{"formula": "β-indium monoselenide", "sg": "P6₃/mmc", "observed": "band gap = 1.34 eV (as the energy of the lowest free exciton, at 17 K, by optical absorption, on a single crystal)", "xc": "HSE06+D3(BJ)-ATM", "theoretical band gap [eV]": 1.15}
{"formula": "CuAl7", "sg": "Pmmm", "case": "(110) surface, 11.4 Å film", "xc": "PBEsol", "mean distance to the nearest neighbour [Å]": 2.714, "distance between the film's outermost nuclei [Å]": 9.463, "shortest distance between two atoms [Å]": 2.580}
{"formula": "CuPt-type InGaAs₂(112̄0)", "case": "film thickness 4.2 Å", "xc": "PBEsol", "surface energy [J/m2]": 0.47}
{"formula": "Ag", "sg": "Fm-3m", "case": "(111) surface, 21.5 Å film", "xc": "PBE", "mean distance to the nearest neighbour [Å]": 2.920, "distance between the film's outermost nuclei [Å]": 19.06, "shortest distance between two atoms [Å]": 2.915}
{"formula": "Lu₂TaAsO₈", "sg": "Cm", "xc": "PBEsol", "mean electron effective mass [m_e]": 1.60}
{"formula": "In₆Se₃TeS₂", "sg": "Cm", "xc": "PET-OMat-S+D3(BJ) (machine-learned potential)", "bulk modulus [GPa]": 26}
{"formula": "yttrium niobate (YNbO₄)", "sg": "Imm2", "case": "(010)-oriented surface, film thickness 6.6 Å", "observed": "bulk YNbO4 (monoclinic fergusonite, C2/c): band gap = 4.55 eV (powder, UV-vis diffuse reflectance)", "xc": "r2SCAN", "theoretical band gap [eV]": 4.65}
{"formula": "MoNi", "case": "(110)-cut slab, ~11 Å thick ({100} of the parent cubic lattice), outermost Ni replaced by Pt", "xc": "PBE", "work function [eV]": 4.71}